{"compound": "Ta2W2MoN5", "space_group": "P3m1, trigonal", "system": "+1.6% isotropic strain within the (0001) plane", "method": "PET-MAD-S 1.6 (machine-learned potential)", "average volume per atom [Å^3/atom]": 11}
{"compound": "KLaPdO3", "space_group": "C2/m, monoclinic", "system": "+1.6% isotropic strain within the (010) plane", "measured": "unstrained KLaPdO3 (C2/m): volume 15.97 Å³/atom (294 K, diffraction)", "method": "GGA-PBE", "average volume per atom [Å^3/atom]": 17}
{"compound": "K2AuGaCl6", "space_group": "Fm-3m", "method": "PET-MAD-S 1.6 (machine-learned potential)", "average volume per atom [Å^3/atom]": 26}
{"compound": "Ge2Si", "space_group": "P3m1, trigonal", "method": "GFN1-xTB (tight binding)", "average volume per atom [Å^3/atom]": 23}
{"compound": "Si3Ge3N8", "space_group": "Pm, monoclinic", "system": "+1.5% isotropic strain within the (010) plane", "method": "MACE-MPA-0+D3(BJ) (machine-learned potential)", "average volume per atom [Å^3/atom]": 12}
{"compound": "Co3Ni2Si10", "space_group": "C2/m", "system": "-3% uniaxial strain along [010]", "method": "MACE-MPA-0 (machine-learned potential)", "average volume per atom [Å^3/atom]": 13}
{"compound": "K2As2SnS6", "space_group": "P-3", "system": "-1.5% uniaxial strain along [11-20]", "measured": "unstrained K2As2SnS6 (P-3): volume 25.59 Å³/atom (293 K, diffraction)", "method": "PET-OMat-S (machine-learned potential)", "average volume per atom [Å^3/atom]": 27}
{"compound": "antiperovskite Sc3InN", "space_group": "Pm-3m", "system": "+0.5% biaxial strain in the (001) plane", "measured": "unstrained Sc3InN (Pm-3m): volume 17.60 Å³/atom (diffraction)", "method": "GGA-PBEsol", "average volume per atom [Å^3/atom]": 17}
{"compound": "Y2AgO4", "space_group": "I4/mmm, tetragonal", "system": "16 GPa", "method": "GGA-PBEsol", "average volume per atom [Å^3/atom]": 12}
{"compound": "zinc-blende CdSe", "space_group": "F-43m", "measured": "CdSe (P63mc): volume 28.05 Å³/atom (diffraction)", "method": "revPBE+D3(BJ)", "average volume per atom [Å^3/atom]": 28}
{"compound": "Lu2Sc2InGa2N7", "space_group": "Imm2, orthorhombic", "method": "PET-OMAD-S (machine-learned potential)", "average volume per atom [Å^3/atom]": 11}
{"compound": "CdPbPCl", "space_group": "P3m1, trigonal", "method": "DFT-LDA", "average volume per atom [Å^3/atom]": 23}